Simulation summary

Formula	Space group	Case	Method	Remark	Result	measured
HfVAs	No. 139	(112)-oriented surface	r2SCAN	-	surface energy 1.57 J/m²	-
InCrTeO6	No. 150	-	r2SCAN+U+rVV10	-	bulk modulus 187 GPa	-
cubic NbC	-	-	r2SCAN+rVV10	-	shear modulus 218 GPa; Young's modulus 532 GPa	shear modulus = 198 GPa (room-temperature experiment of Brown et al. 1966), Young's modulus = 580 GPa
MgHfN2	No. 141	-	HSEsol	without LO-TO splitting	top optical phonon 588 cm⁻¹	-
TiS3	P21/m	interstitial Zn	r2SCAN+rVV10, against HSE06's band edges	-	defect's donor level, below the conduction-band bottom 0.79 eV; defect's deepest level, from the nearer band edge 0.30 eV	-
BaSrCuSi	No. 160	-	r2SCAN	-	volume 34.1 Å³ per atom	-
Sc2V2O7	No. 12	-	r2SCAN+U	-	bulk modulus 153 GPa	-
InZr2Te4	P2/m	-	r2SCAN	-	bulk modulus 26 GPa	-